PBEsol+D3 run on In4TeSe2S (P3m1) (remark: doubtful: the gap is so narrow that the bands may be crossed or inverted) finished: calculated band gap E_g = 0.0 eV
DFT (PBE) run on ZrSi3O8 (R3m), at 2 GPa finished: calculated band gap E_g = 4.5 eV
DFT (PBEsol) run on TiSiO4 (F-43m) finished: calculated band gap E_g = 4.1 eV
DFT (PBE) run on SbScSeTe2, sheet finished: calculated band gap E_g = 0.8 eV
PBE+D3(BJ) run on MoSeS (P-6m2) finished: calculated band gap E_g = 0.4 eV; vs experiment: MoSeS (Janus 1H monolayer, P3m1): optical gap 1.75 eV (monolayer, 77 K, photoluminescence)
DFT (r2SCAN) run on tetragonal WO3 (P4/ncc), +2.4% biaxial strain in the (001) plane finished: calculated band gap E_g = 0.9 eV; vs experiment: unstrained WO3 (P21/c): band gap 2.7 eV (indirect)
HSE06@PBE run on In3GaP4 (Amm2), (001) in-plane biaxial strain of +0.75% finished: calculated band gap E_g = 1.3 eV; vs experiment: In0.75Ga0.25P (P63mc): band gap 1.6 eV (nanostructure, 10 K, photoluminescence assigned to band-to-band emission)
DFT (PBEsol) run on TiAuLi2 (P4/mmm), same cell size and shape as TiAuCu2 finished: calculated band gap E_g = 0.0 eV